At the DFT-HSE06 level, Na2MoO2Te2 in C2/c shows a theoretical band gap of 1.76 eV. At the DD-RSH-CAM level, NaCdPO4 in I-4 (+3% biaxial strain in the (100) plane) shows a theoretical band gap of 7.72 eV. At the DD-RSH-CAM level, MgIn2GeN4 in I-42m shows a theoretical band gap of 2.06 eV. At the DFT-HSE06 level, Ag2Se3Si in P21/c ([010] axis strained uniaxially by -1.2%) shows a theoretical band gap of 1.73 eV. According to HISS, VNb2 in I4/mmm (on the lattice of VMo2) has a theoretical band gap of 0.00 eV. According to DFT (LDA), cadmium copper antimonide (CdCuSb2) in Amm2 has a theoretical band gap of 0.00 eV. When unstrained AuSn (B8_1, P63/mmc) is measured, the band gap is 0 eV (a metal, no gap). According to HISS, δ-AuSn ([1-100] axis strained uniaxially by +1%) has a theoretical band gap of 0.00 eV. According to DFT-PBEsol, scandium zinc rhodium oxide (ScZnRhO4) in Imma has a theoretical band gap of 0.64 eV. When unstrained MgTe (F-43m) is measured, the band gap is 3.6 eV. At the r2SCAN50 level, MgTe in F-43m (+4.5% shear strain between [001] and [110]) shows a theoretical band gap of 5.35 eV. According to r2SCAN0, AlAs3BGa in P3m1 (P = 2.5 GPa) has a theoretical band gap of 1.99 eV. At the DFT-HSE06 level, zinc zirconate in R-3 shows a theoretical band gap of 5.69 eV. According to PBEsol+SOC, intermetallic TaIrCu4 in F-43m has a theoretical band gap of 0.00 eV.